Computed values

Calculations on tin carbide (SnC7) (R3, no. 146) with DFT (PBE) yield a formation enthalpy of 1.43 eV per atom.
With MACE-MPA-0 (machine-learned potential), we obtain for aluminum indium nitride (Al2InN3) (Cmc21, no. 36) ((001) in-plane biaxial strain of +1.5%) a strain energy per atom of 6.587 meV/atom and a mean in-plane stress σ∥ (positive = tensile) of 5.590 GPa.
Calculations on WZ aluminum arsenide with PET-OMAD-S (machine-learned potential) yield a cell volume per atom of 22.9 A^3/atom. Measurements on AlAs (F-43m) find a volume of 22.67 Å³/atom (diffraction).
Calculations on Cd2In2O5 (P-3m1) (at 4 GPa) with rev-vdW-DF2 yield a cell volume per atom of 12.9 A^3/atom.